First-principles data

tetragonal Sn2CuZr [P4/nmm, no. 129] was studied in DFT (PBEsol), where its elastic constant C33 equals 147.5 GPa, its elastic constant C44 equals 50.20 GPa, its Poisson's ratio (Hill average) equals 0.296, its longitudinal speed of sound in a polycrystal equals 4.536 km/s, its transverse speed of sound in a polycrystal equals 2.443 km/s and its elastic Debye temperature equals 301.4 K. Within DFT (PBE), the (010) facet of orthorhombic NiGe [Pnma, no. 62] (5.2 Å film) is found to have a work function of 4.44 eV. Experimentally, Cd2P3I (Cc) has a band gap of 1.83 eV. Within HSE03, monoclinic Cd2P3I [C2/c, no. 15] is found to have a theoretical smallest direct gap of 2.142 eV. The (001) facet of monoclinic Al2Cu2Pt [C2/m, no. 12] (8.9 Å film) was studied in PET-OMat-S (machine-learned potential), where its surface energy equals 1.51 J/m2.